Simulation summary

SevenNet-0+D3(BJ) (machine-learned potential) gives C10H10Br6IN2P (No. 12) (remark: doubtful: it relaxed to a cell whose proportions differ from the given one's by over 8%) a formation energy per atom of -0.21 eV per atom. SevenNet-0 (machine-learned potential) gives MgZnSe2 (No. 122) a formation energy per atom of -0.98 eV per atom. r²SCAN+rVV10 gives C4H4GaI3N2 (P-1) a volume per atom of 19.1 A^3/atom. When it is measured, the volume is 19.56 Å³/atom (123 K, diffraction). DFT (PBEsol) predicts that Co4Sn (No. 166) has a formation energy per atom of 0.44 eV per atom.